monoclinic magnesium cobalt oxide MgCoO2 (P21/m, no. 11) by HSE06 hybrid DFT -> calculated smallest direct band-gap energy Eg,dir 4.04 eV
monoclinic cesium potassium silver fluoride CsKAgF6 (C2, no. 5) by HSE06 hybrid DFT -> magnitude of the largest Ag magnetic moment within atomic spheres 0.38 μ_B, magnitude of the largest F magnetic moment within atomic spheres 0.24 μ_B
orthorhombic bismuth chromium titanium oxide BiCr2TiO8 (Cmmm, no. 65) by r2SCAN+U -> average Bader volume of Bi 12.3 Å³, average Bader volume of Cr 7.4 Å³, average Bader volume of Ti 6.8 Å³, average Bader volume of O 12.1 Å³
orthorhombic intermetallic TaW2 (Fmmm, no. 69) by r2SCAN meta-GGA -> K0 278 GPa
triclinic C30H22Br8Cd2N4O12 (P-1, no. 2) by r2SCAN+rVV10 -> convex hull distance ΔE_hull 291 meV per atom, E_coh per atom 4.83 eV per atom, ρ_calc 2.63 g/cc
monoclinic B2Ba2NiO6 (C2/m, no. 12) by r2SCAN+U -> hole effective mass along the b axis 1.3 m0, hole mass 4° off the a-axis 1.8 m0, mh at 4° to the (001) plane normal 10 m0
KNa2DyCl6 (R3) by r2SCAN+rVV10 -> heat of formation -2.40 eV per atom
tetragonal barium manganese germanide BaMnGe (P4/nmm, no. 129) by r2SCAN meta-GGA -> interband part of Im ε(ω) at a photon energy of 0.5 eV 6.0, interband part of Im ε(ω) at a photon energy of 0.75 eV 6.5, interband part of Im ε(ω) at a photon energy of 1 eV 9.3, interband part of Im ε(ω) at a photon energy of 1.25 eV 12, interband part of Im ε(ω) at a photon energy of 1.5 eV 15, interband part of Im ε(ω) at a photon energy of 2 eV 15
hexagonal strontium palladium arsenide Sr2Pd6As3 (P-62m, no. 189) by r2SCAN meta-GGA -> 400–700 nm absorption cross section per volume of a sphere in water in the small-particle limit 18 μm²/μm³, 700–1350 nm absorption cross section per volume of a sphere in water in the small-particle limit 5.4 μm²/μm³
Ca3WO6 (C2/m) by r2SCAN meta-GGA -> mean atomic volume 13.1 Å3/atom [measured: Ca3WO6 (P21/c): volume 12.91 Å³/atom (diffraction)]
monoclinic calcium aluminum titanium oxide Ca2AlTiO5 (Cc, no. 9) by r2SCAN+U -> elastic stiffness C46 -2.5 GPa
Y4Ge3S12 (R3c) by r2SCAN meta-GGA -> in-plane electron effective mass m*ab 5.1 m0, conduction-band effective mass along c 2.2 m0
cubic cesium barium neptunium oxide Cs4BaNp3O12 (Im-3m, no. 229) by r2SCAN+U -> Cs-site Vzz 12.6 ×10²¹ V/m², EFG asymmetry parameter η at the Cs site 0.00, magnitude of the Cs quadrupole coupling constant 1.04 MHz, highest ν_NQR(Cs) 0.223 MHz, Ba-site Vzz 0.00 ×10²¹ V/m²
monoclinic intermetallic Ba2Ga2Al (C2/m, no. 12) by r2SCAN meta-GGA -> elastic stiffness C11 55.0 GPa, elastic stiffness C12 27.7 GPa, elastic stiffness C13 11.2 GPa, elastic stiffness C22 48.7 GPa, elastic stiffness C23 10.9 GPa, elastic stiffness C33 77.5 GPa
Sc3RhPdPtGa3 (P-6) by r2SCAN meta-GGA -> heat of formation -0.99 eV per atom
orthorhombic intermetallic Ti3Pt2Zn2 (Cmmm, no. 65) by r2SCAN meta-GGA -> N(EF) including spin-orbit coupling 0.48 per eV per atom, cohesive energy including spin-orbit coupling 4.54 eV per atom